compound; space group; system; method; remark; electron affinity [eV]; experimental value
Ru2GaP; P21; (100) surface, 4.7 Å film; DFT-PBE; -; 4.61; -
SnGe5; P3m1; (11-20) surface, 8.4 Å film, hydrogen-capped; DFT-PBE; -; 3.80; -
Se3 Y2; R-3m, rhombohedral; 2D form, 2-layer stack; PBE+D3(BJ); -; 4.71; -
Bi3SbTe6; Cm; sheet, 1 layer; PBE+D3(BJ); -; 4.30; -
Se1 Te3 W2; C2/m, monoclinic; 2D form, 1L; DFT (LDA); doubtful; 4.08; -
C; Fd-3m, cubic; (111)-oriented surface, H-passivated thin film, t = 8.2 Å; DFT-HSE06; -; 0.79; -
Cd1 Mg1 S1 Se1; R3m, rhombohedral; (11-20)-oriented surface, 8.3 Å thick; LAK; -; 3.63; -
AlInO3; P63/mmc; (10-10) surface, 5.6 Å film; optB88-vdW; -; 4.80; -
Sb2 Se3; Pnma, orthorhombic; 2D form, 1L; PBEsol+D3; -; 4.25; Sb2 Se3 (Pnma): electron affinity = 4.15 eV
F2 Sr1; -; thin (111)-oriented layer, ca. 10 Å thick, outermost fluorine exchanged for chlorine; DFT-PBE; -; 3.22; -
wurtzite CdS; P63mc; (10-10) surface, 7.1 Å film; DFT-PBEsol; -; 4.35; CdS (P63mc): electron affinity = 4.8 eV (single crystal, photoemission)
α-quartz GeO2; P3_221, trigonal; (0001)-oriented surface, 9.5 Å thick; HSE06@PBE; -; 4.20; -
alpha-MoO3; Pnma; sheet, 2 layers; HSE06@PBE; -; 6.30; MoO3 (Pnma): electron affinity = 6.4 eV
PbF2; Fm-3m; (111) surface, 6.9 Å film; DFT (LDA); -; 2.61; -
Hg2 Te3 Zn1; Imm2, orthorhombic; (010)-oriented surface, 6.7 Å thick; DFT-HSE06; -; 3.69; -
monoclinic ZrO2; P2_1/c, monoclinic; (010)-oriented surface, 5.2 Å thick; RPBE; -; 1.04; ZrO2 (phase not stated): electron affinity = 2.4 eV
zinc-blende AlP; F-43m; (110) surface, 9.7 Å film; SCAN; -; 4.72; -
Ge1 N1 Na1; P6_3mc, hexagonal; (11-20)-oriented surface, 9.3 Å thick; DFT-HSE06; -; 1.95; -
wurtzite AlN; -; (10-10)-oriented surface, 10.8 Å thick; DFT-r2SCAN; -; 2.64; AlN (P63mc): electron affinity = 1.9 eV
Hf1 S1 Se1; P2/m, monoclinic; 2D form, 1L; r2SCAN+D3(BJ); -; 5.09; -
rhombohedral In2O3; -; (0001)-oriented surface, 12.3 Å thick; DFT-r2SCAN; -; 4.56; In2O3 (Ia-3): electron affinity = 4.3 eV
Al1 Ga1 P2; P3m1, trigonal; (11-20)-oriented surface, 9.6 Å thick; HSE06@PBE; -; 3.66; -
Al6 As4 P1 Sb1; Cm, monoclinic; (010)-oriented surface, 12.3 Å thick; HSE06@PBE; -; 4.04; -
tolbachite (CuCl2); C2/m; sheet, 3 layers; PBE+D3(BJ); -; 6.49; -
vacancy-ordered double perovskite Rb2TeCl6; -; (111)-oriented surface, 18.3 Å thick; DFT-PBEsol; -; 3.58; -
Al2 Ga1 P3; I-4m2, tetragonal; (100)-oriented surface, 3.9 Å thick; DFT-PBE; -; 3.74; -
W2S3Se; Pmc21; sheet, 1 layer; optB88-vdW; doubtful; 4.12; -
Ga1 In1 Se2; R3m, rhombohedral; 2D form, 2-layer stack; DFT-HSE06; doubtful; 4.33; -
anatase TiO2; I41/amd; (110) surface, 12.0 Å film; r2SCAN+rVV10; -; 4.41; TiO2 (anatase, I41/amd): electron affinity = 3.9 eV
O2 Si1; -; thin (0001)-oriented layer, ca. 9 Å thick, outermost oxygen exchanged for selenium; revTPSS; -; 3.91; -
Ga2 Se1 Te1; P3m1, trigonal; 2D form, 3-layer stack; r2SCAN+D3(BJ); doubtful; 3.71; -
hexagonal Li3P; -; (11-20)-oriented surface, 10.6 Å thick; DFT-PBE; -; 3.21; -